Calculations on LiCl (lithium chloride) (P6_3/mmc, no. 194) with HSE06 hybrid DFT yield a theoretical band gap of 7.78 eV. When LiCl (phase not stated) is measured, the band gap is 9.4 eV (minimum gap).
With optB88-vdW, we obtain for a (11-20) thin film of PdAgSn2 (approx. thickness 10 Å, Sb instead of the outermost Sn) a theoretical band gap of 0.00 eV.
Calculations on the (0001) surface of Pd2Sn3 (P63/mmc) (13.0 Å film) with HSE06 hybrid DFT yield a theoretical band gap of 0.00 eV.
Calculations on the CaPt2Ga2 (100) surface (P4/nmm, no. 129) (film thickness 4.1 Å) with vdW-DF3-opt2 yield a theoretical band gap of 0.00 eV.
With HSE06 hybrid DFT, we obtain for the Cd4ZnO5 (11-20) surface (R3m, no. 160) (film thickness 3.5 Å) a theoretical band gap of 2.33 eV. As measured, Cd0.8Zn0.2O (alloy, Fm-3m) has an optical gap of 2.52 eV (film, Optical gap).
With HSE06 hybrid DFT, we obtain for the AuInBi (11-20) surface (P6_3mc, no. 186) (film thickness 9.0 Å) a theoretical band gap of 0.00 eV.
With HSE06 hybrid DFT, we obtain for the La3Si2C2 (100) surface (I4/mmm, no. 139) (film thickness 3.8 Å) a theoretical band gap of 0.00 eV.
Calculations on the La2Pd6Al (0001) surface (R-3m, no. 166) (film thickness 11.6 Å) with DFT (PBEsol) yield a theoretical band gap of 0.00 eV.
Calculations on the Ti2WAl (110) surface (P4/mmm, no. 123) (film thickness 9.1 Å) with rMS-RPBEl yield a theoretical band gap of 0.00 eV.
Calculations on Ba5CaMg4 (P4/mmm, no. 123) with HSE06 hybrid DFT yield a theoretical band gap of 0.00 eV.
Calculations on D019 Co3Pt with HSE06 hybrid DFT yield a theoretical band gap of 0.00 eV.
With HSE06 hybrid DFT, we obtain for Ba2PtNi (R3m, no. 160) a theoretical band gap of 0.00 eV.
With HSE06 hybrid DFT, we obtain for the (10-10) surface of Ti6BP2 (P-62m) (5.6 Å film) a theoretical band gap of 0.00 eV.
Calculations on Ti5Co6Cu (Immm, no. 71) with vdW-DF-cx yield a theoretical band gap of 0.00 eV.
Calculations on Mg3Y3AuCu2 (P-62m, no. 189) with DFT-LDA yield a theoretical band gap of 0.00 eV.
With r2SCAN meta-GGA, we obtain for MgV2O5 (Cmcm, no. 63) a theoretical band gap of 1.32 eV.